Compound & Space group & Case & Functional & Result & expt. \\
\hline
Heusler InNi2Zr & - & - & DFT (LDA) & frequency of the lowest Γ-point optical mode (negative values denote imaginary frequencies) 108.6 cm⁻¹ & - \\
HfK2F4BrCl & Cm & - & DFT-r2SCAN & calculated Eg (direct) 5.782 eV & - \\
Ti2MoAu & P4/mmm & - & DFT-PBEsol & mean atomic volume 15.8 A^3/atom & - \\
TiZr2Mg & P4/mmm & - & DFT-HSE06 & electronic density of states near the Fermi level (within about 0.2 eV) 0.529 states/eV per atom; mean magnitude of the group velocity on the Fermi surface 3.136 10⁵ m/s; isotropic shear modulus μ (Hill approximation) 48.45 GPa; modulus of elasticity (Hill average) 120.0 GPa; elastic modulus C11 161.6 GPa; elastic modulus C12 35.28 GPa & - \\
Sr2P & I41/amd & - & DFT-PBEsol & out-of-plane (c-axis) ρλ product 56.39 10⁻¹⁶ Ω m² & - \\
GaInSSe & R3m & - & rVV10 & frequency of the lowest Γ-point optical mode (negative values denote imaginary frequencies) 21.21 cm⁻¹ & - \\
Sn2LaMg & P4/mmm & - & optPBE-vdW & bulk modulus K 50 GPa & - \\
SnPb2CaTe4 & P4/mmm & - & DFT-PBEsol & frequency of the lowest Γ-point optical mode (negative values denote imaginary frequencies) 23.64 cm⁻¹ & - \\
AuYBaTe3 & P21/m & - & DFT-PBEsol & mean atomic volume 31.7 A^3/atom & - \\
Ge4Si & C2/m & - & DFT-HSE06 & calculated Eg 0.98 eV & Ge0.8Si0.2 (diamond, random alloy, Fd-3m): band gap = 0.85 eV (300 K) \\
Al4AsBi3 & Pmm2 & - & DFT-r2SCAN & cell parameter a 4.372 Å; b lattice parameter 8.765 Å; lattice parameter c 6.182 Å; calculated density 5.676 g cm⁻³; mean nearest-neighbor separation 2.616 Å; average distance from Al to its 4 nearest neighbors 2.683 Å & - \\
LaFeGe3 & I4mm & -2.25% biaxial strain in the (001) plane & optB88-vdW & mean atomic volume 18.8 A^3/atom & unstrained LaFeGe3 (I4mm): volume = 19.01 Å³/atom (295 K, diffraction) \\